At the GAM level, MnAl₂PbO₆ (R3, No. 146) (remark: not the ground state) shows a total magnetic moment per atom of 0.30 μB/atom.
At the AM05 level, cubic manganese(III) oxide shows a total magnetic moment per atom of 1.60 μB/atom.
At the PBEsol+SOC level, La₂NiVO₆ (R-3, No. 148) shows a total magnetic moment per atom of 0.10 μB/atom.
At the LDA (VWN) level, LiEuBi (P6₃/mmc, No. 194) shows a total magnetic moment per atom of 2.33 μB/atom.
At the MS-PBEl level, Mg2ZrMnN4 (P2/m) (on the lattice of Mg2ZrTiN4) shows a total magnetic moment per atom of 0.38 μB/atom.
At the LDA level, Gd₄SnPTe₂ (P2/m, No. 10) shows a total magnetic moment per atom of 3.47 μB/atom.
At the r2SCAN level, FrCrF₆ (R-3m, No. 166) (AFM stacking of FM (0001) layers) shows a total magnetic moment per atom of 0.00 μB/atom.
At the PBEsol level, CoCuAl5 (R3m) shows a total magnetic moment per atom of 0.07 μB/atom.
At the HSE06+D3(BJ) level, Co₂Te (Cmcm, No. 63) shows a total magnetic moment per atom of 1.19 μB/atom.
According to PBEsol, NpS (Fm-3m) (+0.8% biaxial strain in the (001) plane) has a total magnetic moment per atom of 1.90 μB/atom.
According to HSE06, Ba₃IrO₆ (C2/m, No. 12) (+2.4% isotropic strain within the (010) plane) (remark: doubtful: two programs disagree under PBEsol) has a total magnetic moment per atom of 0.30 μB/atom.
At the r2SCAN level, Na₂MoF₆ (P-31m, No. 162) shows a total magnetic moment per atom of 0.22 μB/atom.
According to rSCAN, Fe₂TeS₆ (P4₂/mnm, No. 136) has a total magnetic moment per atom of 0.67 μB/atom.
According to r2SCAN, NaAgCo₂O₃ (C2/c, No. 15) has a total magnetic moment per atom of 0.00 μB/atom.
According to LDA+U, MnIn2S2Se2 (C2) (spins up-up-down) has a total magnetic moment per atom of 0.24 μB/atom.
At the HSE06 level, BaSrScFeO6 (F-43m) (on the lattice of BaSrLaFeO6) shows a total magnetic moment per atom of 0.30 μB/atom.
At the HSE06+D3(BJ) level, C₂₀H₁₆Br₄FeS₈Se₈ (P-1, No. 2) (-1% uniaxial deformation along [010]) shows a total magnetic moment per atom of 0.09 μB/atom.
According to HSEsol, MnFe₄Pt₃ (Pmm2, No. 25) (remark: not the ground state; doubtful: this method may have relaxed the cell to another structure than the given one) has a total magnetic moment per atom of 2.30 μB/atom.
According to r2SCAN, Mn₂Ni₂PdCu (I4/mmm, No. 139) (I4/mmm-type order, 56% pairs of dissimilar atoms) has a total magnetic moment per atom of 1.58 μB/atom.
According to LDA, Na₂FeRuS₆ (R-3, No. 148) has a total magnetic moment per atom of 0.22 μB/atom.
At the HSE06+D3 level, CuAs₂O₆ (P-1, No. 2) (-0.8% uniaxial deformation along [010]) shows a total magnetic moment per atom of 0.11 μB/atom.
According to r2SCAN, CrNbF6 (P4/mmm) (spins ferromagnetic) has a total magnetic moment per atom of 0.20 μB/atom.
At the PBEsol level, FeCo₂Pt₄Ni (P2/m, No. 10) (+0.5% isotropic strain within the (100) plane) shows a total magnetic moment per atom of 1.08 μB/atom.
According to AM05, Fe₂Pd₃Ni (C2/m, No. 12) has a total magnetic moment per atom of 1.29 μB/atom.
At the HSE06 level, Ag₂CoGeSe₄ (Pmn2₁, No. 31) (++−− spin pattern) shows a total magnetic moment per atom of 0.00 μB/atom.
According to EV93, Na₃Mn₂BiO₆ (C2, No. 5) (+1.5% isotropic strain within the (001) plane) has a total magnetic moment per atom of 0.00 μB/atom.
At the PBEsol level, HfZrCo2Cu2Zn2 (P-4m2) shows a total magnetic moment per atom of 0.07 μB/atom.
At the rev-vdW-DF2 level, CuPdSn₂S₆ (Cm, No. 8) shows a total magnetic moment per atom of 0.07 μB/atom.
Experimentally, VPt3 (Pm-3m) at ambient pressure has a saturation moment per atom of 0.025 μB (4.2 K, high-field magnetization to 150 kOe). According to r2SCAN, Cu3Au-type VPt₃ (P = 3 GPa) has a total magnetic moment per atom of 0.33 μB/atom.
At the LDA level, PuGa (I4/mmm) (+0.75% uniaxial strain along [110]) (remark: doubtful: it relaxed to a cell whose proportions differ from the given one's by over 8%) shows a total magnetic moment per atom of 2.50 μB/atom.
At the HSE06 level, Co₄PtNi (P-6m2, No. 187) shows a total magnetic moment per atom of 1.62 μB/atom.
According to PBEsol, Co₃Pt (I4/mmm, No. 139) (-1.5% uniaxial deformation along [001]) has a total magnetic moment per atom of 1.38 μB/atom.